Computed values

tetragonal Ag2CuIn [I-4m2, No. 119] | PET-MAD-S 1.6 (machine-learned potential) | bulk modulus 90 GPa
tetragonal LaRu2Si2 [I4/mmm, No. 139] | PET-OMAD-S (machine-learned potential) | bulk modulus 127 GPa
Ba2NH [R-3m], +0.5% biaxial strain in the (0001) plane | GGA-PBEsol | bulk modulus 36 GPa
tetragonal NiPd [I41/amd, No. 141] | PET-OMat-S (machine-learned potential) | bulk modulus 176 GPa
cubic HfCu2In [Fm-3m, No. 225] | PET-OMAD-S (machine-learned potential) | bulk modulus 126 GPa
cubic AuAl2 [Fm-3m, No. 225], on the lattice of PtAl2 | GGA-PBEsol | bulk modulus 147 GPa
tetragonal Sc2AlN3 [I4/mmm, No. 139] | GGA-PBEsol | bulk modulus 218 GPa
cubic Mg2Si, +1.6% uniaxial strain along [111] | GGA-PBEsol | bulk modulus 54 GPa; vs experiment: unstrained Mg2Si (Fm-3m): bulk modulus 55 GPa